First-principles data

Sc3GaN4 (space group R-3m)
functional: GGA-PBE
mass per unit volume: 4.900 g/cm^3
mean nearest-neighbour (NN) spacing: 2.219 angstrom
lattice parameter along the a axis: 3.165 angstrom
lattice parameter c: 30.54 angstrom
mean distance between the gallium site and the 6 closest atoms: 2.184 angstrom

4H-ZnS (space group P63mc), +1.6% biaxial strain in the (0001) plane, other dimensions held
functional: GGA-PBE
mean nearest-neighbour (NN) spacing: 2.378 angstrom
shortest S–neighbor distance in the first coordination shell: 2.376 angstrom
longest S bond length in the first coordination shell: 2.389 angstrom

Zr5Nb3 (space group Pm)
functional: LDA
mass per unit volume: 7.686 g/cm^3
mean nearest-neighbour (NN) spacing: 2.797 angstrom
lattice parameter along the a axis: 5.512 angstrom
lattice constant b: 2.853 angstrom
lattice parameter c: 10.09 angstrom
conventional-cell β: 90.32 degrees

HfTaNb5N7 (space group Cm)
functional: GGA-PBE
cell volume per atom: 11 Å^3/atom

Ce4AuPdCu2 (space group Pmmm)
functional: PET-OMat-S (machine-learned potential)
bulk modulus B0: 64 GPa

AlB2-type calcium disilicide (space group P6/mmm)
functional: SevenNet-0 (machine-learned potential)
relative energy vs. the R-3m polymorph: 58.05 meV atom⁻¹

Ge3Si3N8 (space group Cc), +2.4% biaxial strain in the (001) plane, other dimensions held
functional: GGA-PBE
conduction-band effective mass: 0.34 m0

NiCu2Zn (space group P4/mmm)
functional: LDA
cell volume per atom: 11 Å^3/atom
expt.: volume 12.01 Å³/atom (diffraction)

Li2TaNbS6 (space group R3)
functional: PET-OMat-S (machine-learned potential)
wavenumber of the lowest-lying optical phonon at the Brillouin zone centre (negative if imaginary): 73.25 cm⁻¹

carobbiite (potassium fluoride), -2% uniaxial strain along [001]
functional: PBE+D3(BJ)
wavenumber of the lowest-lying optical phonon at the Brillouin zone centre (negative if imaginary): 175.8 cm⁻¹
one-third of the trace of the high-frequency dielectric tensor: 1.994
long-wavelength index of refraction (isotropic average): 1.412
optical birefringence (extraordinary minus ordinary): 0.004
expt.: unstrained KF (Fm-3m): electronic permittivity 1.85, refractive index 1.357 (single crystal, long-wavelength electronic limit n_inf, extrapolated)

CdHfAs2O8 (space group I-4m2)
functional: GGA-PBE
calculated energy gap: 2.9 eV

ZnPbSn2O6 (space group Cm)
functional: MACE-MPA-0+D3(BJ) (machine-learned potential)
remark: without LO-TO splitting
highest-frequency Γ mode without LO–TO splitting: 653 cm⁻¹